{"compound": "L10 FePt", "experiment": "ordered moment = 2.8 μB (for Fe, by neutron diffraction, on a bulk sample)", "method": "r2SCAN+SOC", "density of states within about 0.2 eV of the Fermi energy [states/eV per atom]": 0.622, "largest on-site spin moment [μB]": 3.233, "maximum on-site orbital magnetic moment (absolute value) [μB]": 0.060}
{"compound": "ScAuZn2", "space_group": "Fm-3m", "method": "hybrid DFT (HSE06)", "density of states within about 0.2 eV of the Fermi energy [states/eV per atom]": 0.242, "⟨vF⟩ [10⁵ m/s]": 7.901}